Computed values

Q: What does DFT (PBEsol) give for antifluorite magnesium stannide?
A: The shear modulus (Hill average) is 28.09 GPa, the Young's modulus (Hill average) is 69.63 GPa, the elastic constant C11 is 76.74 GPa, the elastic constant C12 is 28.43 GPa, the elastic constant C44 is 31.07 GPa and the Poisson's ratio (Hill average) is 0.239.
Experimentally, it has a shear modulus of 34.2 GPa (single crystal, isotropic average of measured single-crystal elastic constants), a C11 of 82 GPa, a C12 of 20.8 GPa (300 K) and a C44 of 36.6 GPa (300 K).

Q: What does DFT (PBEsol) give for Ag2PtZn (P4/mmm) (remark: doubtful)?
A: The mean Fermi velocity is 7.876 10⁵ m/s.

Task: estimate the MACE-MPA-0 (machine-learned potential) result for NaLiCu2O4 (P-1) (under biaxial strain of +1% in the (010) plane).
Answer: energy relative to the unstrained cell 0.797 meV/atom and mean in-plane stress, positive in tension 1.121 GPa

Q: What does MS2 give for galena (lead sulfide)?
A: The volume is 26 Å³/atom.
Measurements on PbS (Fm-3m) find a volume of 26.06 Å³/atom (250 K, diffraction).

Q: What does DFT (PBE) give for BaSrRu2O6 (P4/mmm)?
A: The volume is 13 Å³/atom.

Q: What does DFT (PBE) give for BaSnO2Se (P4/mmm) (remark: doubtful)?
A: The density of states within about 0.2 eV of the Fermi level is 0.149 states/eV per atom.

Q: What does r2SCAN meta-GGA give for a 2D sheet of AlNbAs2I2 (remark: doubtful)?
A: The electron affinity is 5.3 eV.

Q: What does RPBE give for FeNiO2 (C2/m)?
A: The largest spin moment on one atom is 3.451 μB.

Task: estimate the DFT-LDA result for TiNb3Ir8 (P-4m2).
Answer: density of states within about 0.4 eV of the Fermi level 1.241 states/eV per atom

Q: What does PET-OMat-S (machine-learned potential) give for Pt3Ni5Si4 (P3m1)?
A: The bulk modulus is 159 GPa.

Task: estimate the HSE06 hybrid DFT result for Al2PAs (P3m1).
Answer: calculated band gap 2.5 eV

Task: estimate the DFT (PBEsol) result for CsMgF3 (Pm-3m) (+1.6% biaxial strain in the (001) plane).
Answer: energy relative to the unstrained cell 2.006 meV/atom and mean in-plane stress, positive in tension 1.674 GPa

Task: estimate the GFN1-xTB (tight binding) result for Ti2SeS (Imm2) (under biaxial strain of -1.5% in the (100) plane).
Answer: volume 17 Å³/atom

Task: estimate the DFT (PBE) result for cubic indium nitride.
Answer: lattice constant a 5.041 Å, density 6.681 g/cm³, mean distance to the nearest neighbour 2.183 Å and shortest distance from In to another atom 2.183 Å
As measured, it has a = 4.98 Å (3C, 298 K) and a density of 6.97 g/cm³ (cubic, X-ray).

Q: What does r2SCAN meta-GGA give for cubic perovskite calcium zirconate (at p = 1.5 GPa)?
A: The calculated band gap is 3.9 eV.

Q: What does DFT (PBEsol) give for Hf2Zr3Ti2N7 (C2/m)?
A: The shortest distance from Zr to its first shell of neighbours is 2.242 Å and the longest distance from Zr to its first shell of neighbours is 2.300 Å.

Task: estimate the PBE+D3 result for InGaP2 (P3m1) (under biaxial strain of +1.6% in the (0001) plane).
Answer: calculated band gap 0.4 eV
In the lab, unstrained In0.5Ga0.5P (alloy) shows a band gap of 1.99 eV (13 K, direct).

Task: estimate the PET-OMat-S (machine-learned potential) result for YGaAl2N4 (P-42m).
Answer: elastic constant C44 67.15 GPa, Poisson's ratio (Hill average) 0.332, longitudinal speed of sound in a polycrystal 7.271 km/s, transverse speed of sound in a polycrystal 3.648 km/s and elastic Debye temperature 521.9 K

Q: What does MACE-MPA-0 (machine-learned potential) give for MgHgTe10 (C2/m)?
A: The formation energy is -0.1 eV/atom.

Q: What does r2SCAN meta-GGA give for La3Fe2AlO9 (Cmmm)?
A: The net magnetic moment is 0.5 μB/atom.

Q: What does DFT (PBEsol) give for Cd2SnSiO6 (R3) (under biaxial strain of -3.6% in the (10-10) plane)?
A: The calculated band gap is 1.7 eV.

Q: What does PBEsol+U give for KFeSe2 (C2/c) (under biaxial strain of +2% in the (001) plane)?
A: The largest spin moment on one atom is 3.618 μB.
Experimentally, unstrained KFeSe2 (C2/c) has an ordered moment of 3 μB (for Fe, give or take 0.2).

Q: What does DFT (PBEsol) give for MgZnO2 (R-3m) (uniaxial strain ε = -2.25% along [0001]) (remark: without LO-TO splitting)?
A: The highest zone-center phonon frequency is 542 cm-1.

Task: estimate the SevenNet-l3i5 (machine-learned potential) result for AgAlSTe (R3m).
Answer: formation energy -0.4 eV/atom